HfZrSi2 in Pmc21 / DFT-PBE / formation energy: -0.88 eV per atom
TaZrTe4 in P2/m, monoclinic / PBE+D3(BJ) / volume: 26.7 Å³ per atom
Ni2Cu3 in C2/m, (100) surface, 10.8 Å film / DFT-PBEsol / mean distance to the nearest neighbour: 2.431 Å / distance between the film's outermost nuclei: 9.860 Å / shortest distance between two atoms: 2.421 Å
MgO (magnesium oxide) / DFT (LDA) / volume: 9.2 Å³ per atom [experimental value: volume = 9.44 Å³/atom (diffraction)]
ordered In0.6Al0.4P in I-4m2, tetragonal, (100) surface plane, 6.1 Å thick film / DFT-PBEsol / mean distance to the nearest neighbour: 2.443 Å / distance between the film's outermost nuclei: 4.618 Å / shortest distance between two atoms: 2.357 Å
TiO2 (titanium dioxide) in I4/mmm, tetragonal / DFT-r2SCAN / theoretical widest gap near the Fermi level: 2.070 eV / theoretical gap between filled and empty levels: 2.070 eV [experimental value: TiO2 (anatase, I41/amd): band gap = 3.2 eV (bulk value)]
AuInTe2 in P3m1, trigonal, (11-20) surface plane, 4.5 Å thick film / DFT-PBEsol / ionization potential: 5.32 eV
ferroelectric orthorhombic zirconia, (100) surface plane, 5.2 Å thick film / DFT-PBE / theoretical band gap: 3.85 eV [experimental value: bulk ZrO2 (P21/c): band gap = 5.3 eV]